Calculated properties

[r2SCAN] Sn₂Ru₂Lu₃Dy₅ in F4̄3m: formation energy per atom = -0.5 eV atom⁻¹
[r2SCAN] double perovskite ReYBa₂O₆ (remark: the magnetic order is undecided): largest local moment = 0.92 μB, magnetisation μ0M = 0.16 T, unsigned degree of spin polarisation at EF = 100 %, energy of the lowest non-ferromagnetic order relative to the ferromagnetic state = 2 meV per magnetic atom [experiment: ordered moment = 0.47 μB (powder, for Re, 6 K, elastic neutron scattering)]
[r2SCAN] (110) Ni₂WTa₃N surface in P4mm, spin-unpolarized: specific surface energy = 2.4 J m⁻²
[HSE06] YCdTiO4F in Pnma: formation energy per atom = -3.0 eV atom⁻¹
[DD-RSH-CAM with spin-orbit coupling] Sn₂KI₄Br in Cmcm: calculated band gap Eg = 2.2 eV
[PBEsol] Zr4NiGe in I422: total magnetic moment per atom = 0.0 Bohr magnetons per atom
[HSE06] CsPbF₃ (cesium lead trifluoride) in Cmcm: total magnetic moment per atom = 0.0 Bohr magnetons per atom
[r2SCANh] NiZnNa₂O₄ in P2/c: calculated band gap Eg = 2.1 eV
[r2SCAN+rVV10] Rb6Cr2Se7 in C2, (20-1) surface: ionisation energy = 3.3 eV
[HSE06] Sn₁₁RhInMg₅O₃₀ in Cm: formation energy per atom = -1.8 eV atom⁻¹
[G₀W₀@r2SCAN, with the vacuum from r2SCAN] (001) high-temperature barium metasilicate surface: ionisation energy of the most stable surface (G₀W₀) = 7.30 eV, G0W0 electron affinity of the most stable surface = -0.29 eV
[HSE06] GdLi₂SiN₃ in C2/m: calculated Eg (direct) = 3.34 eV, calculated energy gap including spin-orbit interaction = 3.13 eV
[HSE06] Mg3TeSe2 in Cmcm: calculated Eg (direct) = 2.03 eV, calculated energy gap including spin-orbit interaction = 1.92 eV
[r2SCAN] Zn₅O₄S in I4̄: calculated band gap Eg = 1.4 eV
[r2SCAN+rVV10] indium(III) antimonide-I: V/N = 35 Å^3/atom [experiment: volume = 34.12 Å³/atom (diffraction)]
[r2SCAN] WO3 in Pmn21: V/N = 15 Å^3/atom [experiment: WO3 (P21/c): volume = 13.22 Å³/atom (diffraction)]
[HSE06] Cu₈Ca₇BaN₈ in I4̄m2: calculated energy gap including spin-orbit interaction = 1.14 eV
[r2SCAN+rVV10] Bi₄Ti₃Cs in R3̄m: ρ_calc = 8.15 g/cm³, decomposition energy (negative if stable) = -14 meV/atom, cohesion energy = 3.61 eV atom⁻¹, density of states at the Fermi level = 0.49 per eV per atom
[r2SCAN+rVV10] LuLiCs₂Cl₆ in Fm3̄m: V/N = 27 Å^3/atom
[r2SCAN] (112̄2) Mo₃W₃Zr₄Si₂ surface in P6̄m2: specific surface energy = 2.5 J m⁻²
[r2SCAN] (110) Ga₆Pt₆Sr₅ surface in Im3̄m: specific surface energy = 1.0 J m⁻²
[r2SCAN] Cr₄La₃SrO₁₂ in Cm: calculated band gap Eg = 0.0 eV
[HSEsol] MoScBaKO₆ in F4̄3m: total magnetic moment per atom = 0.0 Bohr magnetons per atom
[LAK] Mg15Zn16Al2Si31P64 in C2: formation energy per atom = -0.5 eV atom⁻¹